Simulation summary

At the GGA-PBE level, Nb$_4$Ta$_2$C$_3$ [Cm, monoclinic] shows a DOS within ~0.2 eV of E$_F$ of 0.328 states/eV per atom and a configurational energy relative to the ordered C2/m structure containing 50% unlike pairs of -1.106 meV/atom.
According to PET-OMat-S (machine-learned potential), Ru3ZnN [Pm-3m] has an average volume per atom of 12.8 Å^3/atom.
According to GGA-PBEsol, SnZnO$_3$ [R32, rhombohedral] has a softest optical mode frequency at q = 0 (negative if unstable) of 99.04 cm^-1.
At the MACE-MPA-0 (machine-learned potential) level, NbTaSe$_5$ [I4mm, tetragonal] (remark: without LO-TO splitting) shows a maximum zone-center phonon frequency (no LO-TO splitting) of 272 cm^-1.
At the HSE level, AlTaO4 [Pnc2] shows a computed minimum direct band gap of 5.461 eV.
At the SCAN level, LiInSnSb2 [P-4m2] (remark: doubtful: it includes the strain energy of another functional's geometry) shows a formation energy from the elements of -0.04 eV/atom.
According to SCAN, PdPtBr$_8$ [Imm2, orthorhombic] has a DOS within ~0.2 eV of E$_F$ of 0.769 states/eV per atom.
According to PET-OMat-S (machine-learned potential), Co$_4$ScSi [P$\bar{6}$m2, hexagonal] (biaxially strained by +1.2% in the (0001) plane) has an energy difference ΔE with respect to the unstrained lattice of 2.606 meV/atom and a ⟨σ$_∥$⟩ (tension positive) of 2.657 GPa.
According to Tersoff (force field), orthorhombic tridymite (SiO$_2$) [C222$_1$, orthorhombic] (biaxially strained by -1.2% in the (001) plane) has an average volume per atom of 15.5 Å^3/atom. Measurements on unstrained SiO2 (C2221) find a volume of 15.08 Å³/atom (diffraction).
At the optB88-vdW level, GaBiSeTe$_2$ [R3m, rhombohedral] shows a softest optical mode frequency at q = 0 (negative if unstable) of 36.39 cm^-1.
According to MACE-MPA-0 (machine-learned potential), Zr$_2$VCN$_2$ [I4mm, tetragonal] has a C$_{44}$ of 107.5 GPa, a Poisson's ratio (Voigt–Reuss–Hill average) of 0.260, a longitudinal sound velocity v$_l$ (polycrystalline) of 7.954 km s⁻¹, an isotropic aggregate V$_S$ of 4.533 km s⁻¹ and a Debye temperature from elastic constants of 662.0 K.
At the rev-vdW-DF2 level, ilmenite-type MgSnO3 [R-3] (remark: doubtful: it includes the strain energy of another functional's geometry) shows a formation energy from the elements of -2.33 eV/atom.
At the RPBE+D3 level, zinc-blende GaSb shows an average volume per atom of 29.5 Å^3/atom.
At the RPBE level, BiTlS$_2$ [R$\bar{3}$m, rhombohedral] shows an effective mass of electrons of 0.20 mₑ.
At the PET-OMAD-S+D3(BJ) (machine-learned potential) level, Rb3NaLi4S4 [P-43m] shows a formation energy from the elements of -1.01 eV/atom.
According to GGA-PBE, RhMn [Pm$\bar{3}$m, cubic] has a DOS within ~0.2 eV of E$_F$ of 0.797 states/eV per atom, a mean magnitude of the group velocity on the Fermi surface of 3.888 10⁵ m/s, a spin polarization near the Fermi level of 80.58 %, a VRH shear modulus G of 86.50 GPa, a modulus of elasticity (Hill average) of 224.6 GPa and a C$_{11}$ of 267.9 GPa.
At the PBEsol+U level, CrF$_3$ [R$\bar{3}$c, rhombohedral] shows an average volume per atom of 11.4 Å^3/atom.
According to TPSS, cubic perovskite RuSrO$_3$ (remark: doubtful) has a net magnetic moment μ of 0.37 μB per atom. Measurements on RuSrO3 (Pnma) find a net moment of 0.324 μB/atom (roughly, extrapolated to 0 K, by SQUID magnetometry, on a single crystal).
At the GGA-PBEsol level, GeO$_2$ [C222$_1$, orthorhombic] (remark: without LO-TO splitting) shows a maximum zone-center phonon frequency (no LO-TO splitting) of 1031 cm^-1. As measured, GeO2 (rutile, P42/mnm) has a highest zone-centre phonon of 870 cm⁻¹ (B2g Raman).
According to r2SCAN+D3(BJ)-ATM, ordered InP$_{0.25}$As$_{0.75}$ [Cmm2, orthorhombic] (biaxially strained by +3.6% in the (100) plane) has an average volume per atom of 28.8 Å^3/atom.
At the GGA-PBE level, a freestanding sheet of PdTa$_2$S$_6$ (under an in-plane biaxial strain of +3.2%) shows an ionization energy of 5.72 eV.
According to PBE+D3(BJ), SnCdO2 [P4mm] (on the lattice of SnZnO2) has an effective mass of electrons of 0.34 mₑ.
At the HSE level, a freestanding sheet of SnMg$_3$O$_4$ shows a computed band gap E$_g$ of 3.14 eV.
According to mBJ, MgNaAs [P4/nmm, tetragonal] (-1.5% strain applied along the [100] axis) has a computed band gap E$_g$ of 2.32 eV.